Calculated properties

maricite MnNaPO₄, ε_biax = -0.5% in the (100) plane | DFT-r2SCAN (remark: not the ground state) | longest P–neighbour distance in the first coordination sphere 1.556 Å | out-of-plane strain normal to (100) 0.534 %
Sn₂ZnMgO₆ (R3, No. 146) | DFT-PBEsol | C33 219.0 GPa | C44 49.38 GPa | νH 0.321 | polycrystalline longitudinal sound velocity 6.239 km s⁻¹ | transverse acoustic velocity vT in polycrystalline form 3.207 km s⁻¹ | Debye temperature from elastic constants 475.3 K
HfSe₂ (P4₂/nmc, No. 137), external pressure of 1.5 GPa | DFT-PBE | V/N 23.5 Å^3/atom
hexagonal InNi₂, external pressure of 10 GPa | DFT-PBE | V/N 13.3 Å^3/atom [experiment: InNi2 (P63/mmc) at ambient pressure: volume = 13.56 Å³/atom (diffraction)]
InBAlAs₃ (Imm2, No. 44) | DFT-PBE | V/N 22.0 Å^3/atom
Mn2OSe (P-4m2) | mBJ | magnetization M 0.00 μ_B/atom
NbZrHf₂N₄ (Cmmm, No. 65), uniaxial strain ε = -4.5% along [001] | PET-OMAD-S (machine-learned potential) | strain energy 22.76 meV/atom | longitudinal stress in uniaxial tension (+) or compression (−) -14.44 GPa
cubic perovskite ZrBaO₃, ε = +1.6% along [111], all other strain components zero | DFT (LDA) (remark: without LO-TO splitting) | highest optical phonon frequency at Γ 509 cm^-1 [experiment: unstrained ZrBaO3 (cubic perovskite, Pm-3m): highest zone-centre phonon = 520 cm⁻¹ (ceramic, IR spectroscopy)]
rock-salt CdS (Fm-3m) | LDA (VWN) (remark: doubtful: it includes the strain energy of another functional's geometry) | total energy per atom referenced to the wurtzite (B4) structure 71.24 meV/atom
hexagonal close-packed La, ε_biax = -0.8% in the (0001) plane | DFT-PBEsol | lowest zone-center optical phonon frequency (negative if imaginary) 30.03 cm^-1
PtGe₃Se₃Te (P4/mmm, No. 123), uniaxial strain ε = +2% along [110] | PET-OMAD-S (machine-learned potential) | V/N 21.0 Å^3/atom
Al₂BiLaO₆ (I4̄2m, No. 121) | HSE06@PBE | calculated electronic band gap 3.92 eV
NiO (P4₂/mmc, No. 131), ε = +2% along [100], all other strain components zero | DFT-PBEsol | strain energy 3.264 meV/atom | longitudinal stress in uniaxial tension (+) or compression (−) 5.716 GPa
NbN (Fm3̄m, No. 225) | PET-OMAD-S (machine-learned potential) | polycrystalline longitudinal sound velocity 8.242 km s⁻¹ | transverse acoustic velocity vT in polycrystalline form 4.458 km s⁻¹ | Debye temperature from elastic constants 676.5 K [experiment: Debye temperature = 363 K (calorimetric, heat capacity); NbN (hexagonal epsilon-NbN, P63/mmc): longitudinal speed of sound = 8.77 km/s (ceramic, 300 K, ultrasonic interferometry), transverse speed of sound = 4.91 km/s (ceramic, 300 K, ultrasonic interferometry)]
Cd3BiPAs2 (P-6m2) | DFT (LDA) (remark: doubtful) | density of electronic states g(E) within roughly 0.2 eV on either side of the Fermi level 0.191 states/eV per atom
TiFeBiPbO₆ (Imm2, No. 44), -1.5% (100) biaxial strain, out-of-plane dimension fixed | MACE-MPA-0 (machine-learned potential) | strain energy 3.875 meV/atom | mean biaxial stress (tension positive) -2.958 GPa
WMoTe4, sheet, +1.6% biaxial strain in its plane | PW91 (remark: doubtful: the k-points may have missed a band edge, or a crossing of bands) | E_vac − E_VBM 4.93 eV
K2NiF4-type MnSr₂O₄, uniaxial strain ε = +2% along [110] | DFT-r2SCAN | a 3.819 Å | lattice parameter c 12.45 Å | volumetric mass density 5.381 g cm⁻³ | average nearest-neighbor distance 2.085 Å | shortest O nearest-neighbour distance 1.909 Å | longest O–neighbour distance in the first coordination sphere 1.933 Å [experiment: unstrained MnSr2O4 (K2MgF4 type, I4/mmm): a = 3.79, c = 12.43 Å]
MnCoLaSi₂ (I4̄m2, No. 119) | DFT-PBEsol | V/N 15.9 Å^3/atom
NaNbSe3 (R3c) | MACE-MPA-0+D3(BJ) (machine-learned potential) (remark: without LO-TO splitting) | highest optical phonon frequency at Γ 255 cm^-1
SnPb₆S₇ (R3̄m, No. 166), external pressure of 1.5 GPa | DFT-PBE | volumetric strain -2.647 %
VNbZnCdO₇ (P1, No. 1), ε_biax = -1% in the (001) plane | CHGNet 0.3.0 (machine-learned potential) | V/N 14.7 Å^3/atom
VBiCs₄Cl₁₂ (P3̄m1, No. 164) | DFT (LDA) | calculated electronic band gap 0.00 eV
AgCu3Ni2Sn2 (Pm) | DFT-PBEsol | a 5.354 Å | unit-cell edge length b 4.322 Å | lattice parameter c 5.466 Å | volumetric mass density 9.677 g cm⁻³ | average nearest-neighbor distance 2.582 Å | conventional unit cell angle β 117.6 deg
InSbSeTe₂, free-standing 2D crystal | DFT-PBEsol | a 4.151 Å | average nearest-neighbor distance 2.907 Å | height difference Δz between the highest and lowest atoms 6.746 Å
HAsS₃ (R3̄, No. 148) | PBE+D3(BJ) | a 5.670 Å | lattice parameter c 17.49 Å | volumetric mass density 3.522 g cm⁻³ | average nearest-neighbor distance 1.988 Å
CsGeCl3 (R3m) | DFT (LDA) | calculated Eg^dir 0.342 eV
NaBiZr2O6 (R3), -1% biaxial strain in the (10-10) plane | DFT-PBEsol (remark: without LO-TO splitting) | highest optical phonon frequency at Γ 770 cm^-1
HgCdMg₂Te₄ (Cm, No. 8), ε_biax = -1% in the (010) plane | DFT-PBE | longest Hg–neighbour distance in the first coordination sphere 2.874 Å | out-of-plane strain normal to (010) 0.894 %
SnBaO₃ (Imma, No. 74) | DFT-PBEsol | calculated electronic band gap 0.84 eV [experiment: SnBaO3 (cubic perovskite, Pm-3m): band gap = 3.17 eV (single crystal, 5 K, optical absorption)]
HfMgSi₂O₇ (C2, No. 5), +2.4% (010) biaxial strain, out-of-plane dimension fixed | DFT-PBE | average nearest-neighbor distance 1.734 Å | shortest Hf nearest-neighbour distance 2.056 Å | longest Hf–neighbour distance in the first coordination sphere 2.179 Å
Fe5Co3Pd2 (P4/mmm) | PET-OMat-S (machine-learned potential) | GH 70.57 GPa | isotropic Young's modulus in the Voigt–Reuss–Hill (VRH) scheme 185.7 GPa | C11 233.8 GPa | C12 114.3 GPa | C13 147.6 GPa | C33 229.7 GPa